Simulation summary

the W-Pd-Cu compound WPd<sub>3</sub>Cu<sub>2</sub> (space group P4/mmm) was studied in PET-OMAD-S (machine-learned potential), where its ΔE<sub>f</sub> equals -0.1 eV per atom.
Within rev-vdW-DF2, Mg<sub>2</sub>In<sub>2</sub>Se<sub>5</sub> (magnesium indium selenide) (space group P-3m1) is found to have a ΔE<sub>f</sub> of -0.9 eV per atom.
Within DFT (PBEsol), Ti<sub>2</sub>GaGe<sub>3</sub> (titanium gallium germanide) (space group Amm2) is found to have a frequency of the lowest Γ-point optical mode (negative values denote imaginary frequencies) of 104.5 cm^-1.
Mg<sub>2</sub>B (magnesium boride) (space group P-3m1) was studied in DFT (PBEsol), where its compression modulus equals 66 GPa.
Zr<sub>2</sub>Nb<sub>2</sub>CoIrSi<sub>4</sub> (space group C222) was studied in BEEF-vdW, where its magnetic moment per atom equals 0.1 μ_B/atom.
Within DFT (r2SCAN), RbBiSeTe (space group R3m) (on the lattice of RbBiSTe) is found to have a computed minimum direct energy gap of 1.776 eV.
Within SOGGA, SnGe4 (space group R3m) is found to have a V/N of 25 Å3/atom.
Within DFT (r2SCAN), the Pd-Au-Cu compound PdAuCu<sub>2</sub> (space group R3m) is found to have a computed band gap of 0.0 eV.
Within HISS, Ti2IrNi3 (space group R-3m) is found to have an electronic density of states near the Fermi level (within about 0.2 eV) of 0.657 states/eV per atom.
Within DFT (PBEsol), the Y-Pd-Ga compound YPdGa<sub>2</sub> (space group R-3m) is found to have an intrinsic resistivity at 300 K of 28 μΩ cm.
Within SevenNet-0 (machine-learned potential), Sr<sub>4</sub>Cd<sub>4</sub>SiGe<sub>3</sub> (space group I4mm) (in the unit cell of Ca<sub>4</sub>Cd<sub>4</sub>SiGe<sub>3</sub>) (remark: without LO-TO splitting) is found to have a highest Γ-point phonon frequency of 224 cm^-1.
Within DFT (r2SCAN), CuSiP<sub>2</sub> (space group P-4m2) is found to have a phonon-induced electrical resistivity parallel to the basal plane at room temperature of 21.25 μΩ cm, a c-axis electron-phonon resistivity at room temperature of 48.92 μΩ cm, a λ<sub>e</sub>-ph of 0.323 and an average distance an electron travels between collisions at room temperature of 8.315 nm.
Within rVV10, Hf<sub>4</sub>VS<sub>6</sub>Se<sub>4</sub> (space group P3m1) is found to have a V/N of 23 Å3/atom.
Measurements on MgSiO3 (orthorhombic perovskite (Pbnm), Pnma) find a bulk modulus of 253 GPa (300 K, Brillouin light scattering). LiNbO3-type magnesium metasilicate was studied in DFT (PBEsol), where its compression modulus equals 233 GPa.
CSe (space group Pnma) (at 1 GPa) was studied in rVV10, where its V/N equals 23 Å3/atom.
Within DFT (r2SCAN), the Sc-Mg-Y compound ScMg<sub>6</sub>Y (space group P4/mmm) is found to have an electronic density of states near the Fermi level (within about 0.2 eV) of 0.852 states/eV per atom.
Mg<sub>3</sub>Al<sub>3</sub>Sb<sub>3</sub>SO<sub>2</sub> (space group Cm) was studied in hybrid DFT (HSE06), where its V/N equals 22 Å3/atom.
the V-W-Al compound V<sub>3</sub>W<sub>2</sub>Al (space group P4/mmm) was studied in DFT (r2SCAN), where its intrinsic resistivity at 300 K equals 40 μΩ cm.
Within hybrid DFT (HSE06), MgHg<sub>3</sub>SSe<sub>2</sub>Te (space group Cm) is found to have a V/N of 29 Å3/atom.
Cu<sub>2</sub>CdTiS<sub>4</sub> (copper cadmium titanium sulfide) (space group I-42m) was studied in AM05, where its compression modulus equals 78 GPa.
Within PET-OMAD-S (machine-learned potential), Cs<sub>2</sub>KInBr<sub>3</sub>Cl (space group Pm) is found to have a compression modulus of 14 GPa.
Within DFT (PBEsol), Ta2SiGe3 (space group C2) (remark: without LO-TO splitting) is found to have a highest Γ-point phonon frequency of 345 cm^-1.
Within DFT (PBEsol), Ga<sub>3</sub>PAsN (space group Imm2) is found to have a frequency of the lowest Γ-point optical mode (negative values denote imaginary frequencies) of 72.93 cm^-1.
Within DFT (PBEsol), Hf<sub>3</sub>NbN<sub>3</sub> (hafnium niobium nitride) (space group R3m) is found to have a frequency of the lowest Γ-point optical mode (negative values denote imaginary frequencies) of 60.28 cm^-1.